Computed values

[r2SCAN] monoclinic AgPt(CN)3 (Cc): formation energy from the elements = 0.29 eV atom⁻¹
[r2SCAN+rVV10] 3R-molybdenum diselenide (R3m): formation energy from the elements = -0.75 eV atom⁻¹; vs experiment: MoSe2 (P63/mmc): formation enthalpy = -0.8098 eV/atom (298 K, fluorine combustion calorimetry)
[PBE] CdHfO3 (Cmcm): formation energy from the elements = -2.37 eV atom⁻¹
[r2SCAN] trigonal TaH (tantalum monohydride) (P3_121): formation energy from the elements = -0.18 eV atom⁻¹
[HSE06] K2MgTiO4 (P2/m): formation energy from the elements = -2.42 eV atom⁻¹
[r2SCAN] monoclinic CuMg2I2Br3 (P2_1/m): formation energy from the elements = -1.23 eV atom⁻¹
[r2SCAN+rVV10] rhombohedral RbTlSrCr2O8 (R3m): formation energy from the elements = -2.21 eV atom⁻¹
[r2SCAN] cubic La3YO4F4 (P-43m): formation energy from the elements = -4.10 eV atom⁻¹
[r2SCAN+rVV10] monoclinic Sc4CI4Cl (C2/m): formation energy from the elements = -1.32 eV atom⁻¹
[r2SCAN] cubic ZrPdBi (F-43m): formation energy from the elements = -0.48 eV atom⁻¹
[r2SCAN] Ti2AlB2 (P-6m2): formation energy from the elements = -0.83 eV atom⁻¹
[r2SCAN] Ni3SnSbS2 (R-3m): formation energy from the elements = -0.33 eV atom⁻¹
[r2SCAN] orthorhombic Ba2CuSe (Cmcm): formation energy from the elements = -1.14 eV atom⁻¹
[r2SCAN] tetragonal La2MoO6 (I-42m): formation energy from the elements = -3.10 eV atom⁻¹
[HSE06] lautite (CuAsS) (Pnma): formation energy from the elements = -0.26 eV atom⁻¹; vs experiment: formation enthalpy = -64.3 kJ/mol (at 298 K, by electromotive force measurements)
[r2SCAN] CrSeI (Pmma): formation energy from the elements = -0.64 eV atom⁻¹
[PBEsol] SrZrWN3 (P3m1): formation energy from the elements = -1.05 eV atom⁻¹
[r2SCAN] monoclinic RuIrSb2 (P2_1/m): formation energy from the elements = -0.22 eV atom⁻¹
[r2SCAN+rVV10] orthorhombic PbBi2Se4 (Pnma): formation energy from the elements = -0.49 eV atom⁻¹
[r2SCAN] tetragonal CaIn2S4 (calcium indium sulfide) (I-4): formation energy from the elements = -1.17 eV atom⁻¹
[r2SCAN] tetragonal Tb2AgZn (P4/mmm): formation energy from the elements = -0.37 eV atom⁻¹
[r2SCAN] FrB3O5 (P41): formation energy from the elements = -2.55 eV atom⁻¹
[r2SCAN] rhombohedral LiHF2 (lithium bifluoride) (R-3m): formation energy from the elements = -2.46 eV atom⁻¹; vs experiment: formation enthalpy = -938.05 kJ/mol, or -2.4306 eV/atom
[r2SCAN] ScHf3Ti2C (R3m): formation energy from the elements = -0.29 eV atom⁻¹
[r2SCAN+rVV10] monoclinic Ag4CuI4Br (P2_1): formation energy from the elements = -0.25 eV atom⁻¹
[r2SCAN] tetragonal LuB2C2 (P4/mbm): formation energy from the elements = -0.48 eV atom⁻¹
[r2SCAN+rVV10] tetragonal Rb2PtCl4 (rubidium tetrachloroplatinate) (P4/mmm): formation energy from the elements = -1.62 eV atom⁻¹
[r2SCAN+rVV10] tetragonal Ba2SbF2 (I4/mmm): formation energy from the elements = -2.99 eV atom⁻¹
[r2SCAN] orthorhombic PtGeS (Pca2_1): formation energy from the elements = -0.68 eV atom⁻¹
[PBEsol] rhombohedral Mg2Pd2Sn (R-3m): formation energy from the elements = -0.58 eV atom⁻¹
[r2SCAN+rVV10] rhombohedral YHI (R-3m): formation energy from the elements = -1.20 eV atom⁻¹
[r2SCAN+rVV10] AgWO3(OH)·H2O (P21): formation energy from the elements = -1.41 eV atom⁻¹